Simulation summary

Calculations on an ultrathin sheet of GST124 in R3m (1-layer) with DFT-LDA (remark: doubtful) yield an electron affinity of 5.0 eV. With HSE06@PBE, we obtain for the (010) surface of ordered Hf$_{0.5}$Zr$_{0.5}$O$_{2}$ in Pc (10.1 Å thick layer) an electron affinity of 3.0 eV. Calculations on the (110) surface of chalcopyrite MgSnAs$_{2}$ in I$\bar{4}$2d (6.5 Å thick layer) with HSE06@PBE yield an electron affinity of 4.4 eV. Calculations on a sheet of Sn5ZnO6 in Pm (1 layer) with HSE06@PBE (remark: doubtful) yield an electron affinity of 2.3 eV. As measured, SnO2 (rutile, P42/mnm) has an electron affinity of 4.5 eV (approximate, from conduction band minimum versus vacuum). Calculations on the (0001) surface of SnO2 in P3121 (10.4 Å film) with DFT (PBE) yield an electron affinity of 5.7 eV. With r2SCAN meta-GGA, we obtain for the (110) surface of zinc-blende indium bismuthide (14.5 Å thick layer) an electron affinity of 4.2 eV. Calculations on an ultrathin sheet of TiCrCl$_{6}$ in R3 (1-layer) with rev-vdW-DF2 yield an electron affinity of 5.3 eV. With DFT (PBE), we obtain for the (111) surface of silicon-I (H-passivated thin film, t = 6.3 Å) an electron affinity of 3.5 eV. Calculations on the (001) surface of SrCuO2 in Cmcm (8.0 Å film) with DFT-LDA yield an electron affinity of 3.5 eV. When the (110) surface of ZnS (F-43m) is measured, the electron affinity is 3.8 eV ((110) face, photoemission ionisation energy minus band gap). Calculations on the (110) surface of zinc-blende ZnS (9.6 Å thick layer) with DFT (PBE) yield an electron affinity of 3.7 eV. Calculations on a (001) surface slab of zirconia (around 8 angstroms thick, outermost zirconium swapped out for hafnium) with r2SCAN meta-GGA yield an electron affinity of 1.8 eV. Calculations on an ultrathin sheet of ordered InSbTe$_{2.5}$Se$_{0.5}$ with r2SCAN meta-GGA (remark: doubtful) yield an electron affinity of 5.0 eV. Calculations on a sheet of Al2InGaSe4 with HSE06 hybrid DFT (remark: doubtful) yield an electron affinity of 3.7 eV. With PBE0@PBE, we obtain for the (100) surface of Cs$_{3}$BrI$_{2}$ in Cmmm (12.6 Å thick layer) an electron affinity of 0.8 eV. Calculations on a sheet of WMoS3Se in Cm (2 layers) with PBE+D3(BJ) (remark: doubtful) yield an electron affinity of 4.5 eV. With DFT (PBEsol), we obtain for an ultrathin sheet of Sb$_{3}$AsP$_{3}$I$_{3}$ (remark: doubtful) an electron affinity of 4.7 eV. Calculations on the (001) surface of ordered Sc$_{0.5}$In$_{0.5}$N in I4$_{1}$/amd (6.8 Å thick layer) with DFT-LDA yield an electron affinity of 4.1 eV. Calculations on the (100) surface of Pb$_{6}$S$_{5}$Se in C2/m (6.4 Å thick layer) with HSE06 hybrid DFT yield an electron affinity of 4.1 eV. Calculations on a sheet of Al2SeS with DFT (PBEsol) yield an electron affinity of 4.1 eV. With LDA+U, we obtain for an ultrathin sheet of beta-H$_{2}$NiO$_{2}$ (1-layer) an electron affinity of 1.5 eV. With revPBE, we obtain for Ge-site Sn in a sheet of MgGeBr$_{6}$ (1 out of 4) an electron affinity of 5.7 eV. With vdW-DF-C09, we obtain for an ultrathin sheet of GeBi$_{2}$Te$_{4}$ in R$\bar{3}$m (1-layer) an electron affinity of 4.2 eV. Calculations on a sheet of In2Ga4SeS5 in Cm (1 layer) with PBEsol+D3(BJ) (remark: doubtful) yield an electron affinity of 4.2 eV. Calculations on an ultrathin sheet of BiSbTe$_{3}$ in P2/m (2-layer) with DFT-LDA yield an electron affinity of 4.4 eV.